formula; space group; system; theory; remark; result; measured
wurtzite cadmium sulphide; P6₃mc; +3% equibiaxial strain in (0001); DFT-LDA; -; "strain energy per atom 13.70 meV per atom; average in-plane stress (σ_xx + σ_yy)/2 (tensile > 0) 3.033 GPa"; -
LaVTaO₆; P312; -; DFT (PBE); -; "DOS near E_F (about ±0.2 eV) 0.731 states/eV per atom; spin polarization around the Fermi energy 100 %; largest on-site spin moment 0.978 μB"; -
BaSrCu₂O₄; Amm2; under uniaxial strain of -1.6% in the [100] direction; DFT (PBE); -; "lattice parameter a 3.995 angstrom; cell parameter along the b axis 3.848 angstrom; length of lattice vector c 16.57 angstrom; crystal density 5.426 g/cm³; average nearest-neighbor distance 2.088 angstrom; shortest Cu nearest-neighbour distance 1.892 angstrom"; -
FeCo₃; Pmm2; +1% equibiaxial strain in (001); DFT (PBEsol); -; volume 10.8 A^3/atom; -
zirconium titanate (ZrTiO₄); P4̄m2; pressure: 4 GPa; DFT (PBEsol); doubtful; conduction-band effective mass 1.02 m_e; -
niobium arsenide (NbAs); I4₁md; +1.2% equibiaxial strain in (001); DFT (PBEsol); -; "strain energy per atom 4.856 meV per atom; average in-plane stress (σ_xx + σ_yy)/2 (tensile > 0) 3.910 GPa"; -
SnGeS2; R-3m; -; SevenNet-l3i5 (machine-learned potential); -; lowest optical phonon frequency at Γ (imaginary shown as negative) -106.8 cm⁻¹; -
ZrPtS₄; -; 2D slab, -2% in-plane uniaxial strain perpendicular to the shortest lattice vector; GFN1-xTB (tight binding); -; "strain energy per atom 1.683 meV per atom; in-plane uniaxial stress (+ tensile, − compressive) -0.694 N/m"; -
PdNi3Al4; P4/mmm; -; rVV10; -; volume 12.9 A^3/atom; -
Cd₃SSeTe; Cc; -; DFT (PBE); -; hole effective mass (harmonic mean over directions) 0.180 m_e; -
Be₄SeTe₃; P4̄m2; -; PET-OMAD-S (machine-learned potential); -; "elastic tensor component C44 52.51 GPa; VRH Poisson's ratio 0.229; longitudinal wave speed c_L in a polycrystal 4.880 km s⁻¹; S-wave velocity of the polycrystalline material 2.895 km s⁻¹; elastic-constant Debye temperature T_D 347.4 K"; -
BaSiCO; P3m1; lattice parameters set to EuSiCO values; r2SCAN meta-GGA; -; DOS near E_F (about ±0.2 eV) 0.896 states/eV per atom; -
Sn₃MoS₈; P6̄m2; -; DFT (PBEsol); doubtful: it includes the strain energy of another functional's geometry; formation energy per atom -0.30 eV/atom; -
CdCoF₄; Cmmm; spins antiparallel between neighbouring (001) planes; DFT (PBEsol); -; volume 13.3 A^3/atom; -
A-type yttria; -; lattice parameters set to Gd₂O₃ values; DFT (PBE); -; calculated direct band gap 4.411 eV; unstrained Y2O3 (Ia-3): band gap 5.7 eV
FePdNiPt; P4/mmm; -; WC; doubtful: the average over energy may be far from the value at the Fermi level itself, and can even change the other way; DOS near E_F (about ±0.2 eV) 0.916 states/eV per atom; -
ZrSn₂PtSe₈; C2/m; shear strain of +1.5% between the [001] and [010] directions; r2SCAN meta-GGA; -; "strain energy per atom 0.295 meV per atom; shear stress 0.238 GPa"; -
MgZn₃O₄; I4̄2m; -; DFT (PBE); -; volume 12.3 A^3/atom; -
MgCdTe₂; P4̄m2; -; PBE0@PBE; -; calculated E_gap 2.97 eV; -
Ge2ZrTiO6; I4mm; -; DFT (PBE); doubtful: it includes the strain energy of another functional's geometry; formation energy per atom -2.21 eV/atom; -
21R-SiC; R3m; -; PET-MAD-S 1.6+D3(BJ) (machine-learned potential); -; volume 10.2 A^3/atom; SiC (P3m1): volume 10.34 Å³/atom (diffraction)
La₄N₃F₃; P2/m; -; r2SCAN meta-GGA; without LO-TO splitting; highest optical phonon frequency at Γ 555 cm⁻¹; -
Ga₃AlN₃P; Cm; under uniaxial strain of -3% in the [001] direction; DFT (PBEsol); -; "maximum distance from Al to its first-shell neighbors 1.936 angstrom; mean strain normal to the load axis 0.704 %"; -
ilmenite sodium niobate; -; -; GLLB-SC; doubtful; conduction-band effective mass 2.55 m_e; -